DFT results

| Formula | Symmetry | Case | Functional | Result | measured |
|---|---|---|---|---|---|
| SrCu$_{2}$O$_{3}$ | Pmmn, #59 | (100) facet, 5.9 Å thick film | AM05 | density of states within about 0.2 eV of the Fermi level 0.570 states/eV per atom | - |
| SrCeO$_{3}$ | P3m1, #156 | - | DFT-PBE | lattice constant a 3.859 Å; lattice constant c 6.077 Å; density 5.842 g/cm³; mean distance to the nearest neighbour 2.307 Å; shortest distance between two atoms 2.145 Å | SrCeO3 (orthorhombic perovskite, Pnma): density = 5.81 g/cm³ (298 K, theoretical density from lattice parameters, X-ray diffraction) |
| Ga4P3As | R3m | Ge substituting for P (site 1 of 3), 1 in 12 | DFT-PBEsol | substitution energy 1.5 eV | - |
| ilmenite ZnSnO$_{3}$ | - | (0001) facet, 4.8 Å thick film | WC | calculated smallest direct gap 2.543 eV | bulk ZnSnO3 (R-3): optical gap = 3.7 eV (at an unstated temperature, by optical absorption) |